{"compound": "V3NiO8", "space_group": "P1", "method": "r2SCAN+U", "one-dimensional rms displacement of Ni atoms at 0 K [Å]": 0.039, "one-dimensional rms displacement of V atoms at 0 K [Å]": 0.038, "one-dimensional rms displacement of O atoms at 0 K [Å]": 0.057}
{"compound": "body-centered cubic columbium", "method": "r2SCANh", "lattice parameter a [Å]": 3.304, "measured": "a = 3.3 Å (body-centred cubic, 300 K, X-ray diffraction)"}
{"compound": "CdCs3Br5", "space_group": "I4/mcm", "system": "n-type carriers", "method": "r2SCAN+SOC", "300 K Seebeck coefficient when doped to 1e+21 carriers per cubic centimeter [μV K⁻¹]": -9}
{"compound": "CuMn3Hf4", "space_group": "Pmmm", "method": "r²SCAN", "T_C [K]": 786, "T_MFA [K]": 1100, "Curie-Weiss temperature θ_CW [K]": 1100, "spin wave (SW) bandwidth W_SW [meV]": 550}
{"compound": "ScRb2Si4O10F", "space_group": "I4/m", "system": "T/K = 300", "method": "r²SCAN", "lattice heat conductivity [W/m·K]": 2.0, "lattice contribution to thermal conductivity in the isotopically pure limit [W/m·K]": 2.0, "lattice thermal conductivity κ_L for 100 nm grains [W/m·K]": 1.8, "phonon thermal diffusivity [mm²/s]": 1.0, "anharmonic phonon linewidth as a percentage of phonon frequency (weighted by heat capacity)": 2.4}
{"compound": "CdSb2O6", "space_group": "P-31m", "system": "holes", "method": "HSE06+SOC", "maximum S²σ/τ at 300 K [×10¹⁰ W/(m K² s)]": 50, "maximum S²σ/τ at 600 K [×10¹⁰ W/(m K² s)]": 59, "maximum S²σ/τ at 900 K [×10¹⁰ W/(m K² s)]": 59}
{"compound": "IrY3Ge3", "space_group": "C2/m", "system": "193Ir Mössbauer spectroscopy", "method": "r²SCAN", "quadrupole splitting ΔE_Q of Ir [mm/s]": 3.47, "Ir-site V_zz [×10²¹ V/m²]": 22.0, "asymmetry parameter η of the Ir EFG tensor": 0.36}
{"compound": "Cr2Mn3Ga", "space_group": "P4/mmm", "method": "r²SCAN", "remark": "elastically unstable", "C11 [GPa]": 71.5}
{"compound": "GaAuO2", "space_group": "R-3m", "system": "197Au Mössbauer spectroscopy", "method": "r²SCAN", "quadrupole splitting ΔE_Q of Au [mm/s]": -1.82, "Au-site V_zz [×10²¹ V/m²]": -17.1, "asymmetry parameter η of the Au EFG tensor": 0.00}
{"compound": "Pt5RhMg2", "space_group": "Pbam", "method": "r²SCAN", "asymmetry parameter η of the Mg EFG tensor": 0.13}
{"compound": "PtV2Ta", "space_group": "P42/mmc", "method": "r²SCAN", "Pt-site V_zz [×10²¹ V/m²]": -7.24, "asymmetry parameter η of the Pt EFG tensor": 0.03}
{"compound": "IrMnP", "space_group": "Pnma", "method": "r2SCAN+SOC", "magnetocrystalline anisotropy constant [MJ/m³]": 0.81, "magnetic anisotropy ΔE [meV per magnetic atom]": 0.21, "μ₀H_K [T]": 2.0, "κ (magnetic hardness)": 1.00, "theoretical (BH)_max [kJ/m³]": 201}